Experimentally, NbB (Cmcm) has a volume of 11.39 Å³/atom (diffraction). PBEsol predicts that CrB-type NbB has a V/N of 11 A^3/atom.
r²SCAN predicts that wurtzite BeO (-1.2% uniaxial deformation along [1-100]) has a direction-averaged hole mass mh (harmonic mean) of 1.189 m₀, an energy relative to the unstrained structure of 1.407 meV atom⁻¹ and an applied uniaxial stress (σ > 0 for tension) of -5.031 GPa.
vdW-DF-cx predicts that MgCa5Se6 (No. 189) has a calculated band gap of 2.6 eV.
RPA@PBEsol predicts that Co3Si (No. 221) (spin polarisation off) (remark: doubtful: it includes the strain energy of another functional's geometry) has an energy relative to the ferromagnetically initialized state of 27.77 meV per Co atom.
When unstrained CuGaTe2 (chalcopyrite, I-42d) is measured, the band gap is 1.23 eV. TASK predicts that chalcopyrite CuGaTe2 (I-42d) (+3% uniaxial strain along [100], other dimensions held) has a calculated minimum direct band gap of 0.923 eV.
r2SCAN+rVV10 predicts that AuTi3 (No. 123) (at the lattice parameters of Zr3Au) has a mean density of states in a window of roughly ±0.2 eV centred on EF of 1.292 states/eV per atom and a mean magnitude of the group velocity on the Fermi surface of 1.722 10⁵ m/s.
PET-OMat-S (machine-learned potential) gives Pd3MgNb6 (No. 38) a V/N of 17 A^3/atom.
PBEsol predicts that TiMn2Al (P4/mmm) has a M_orb for the most magnetic atomic species of 0.030 Bohr magnetons.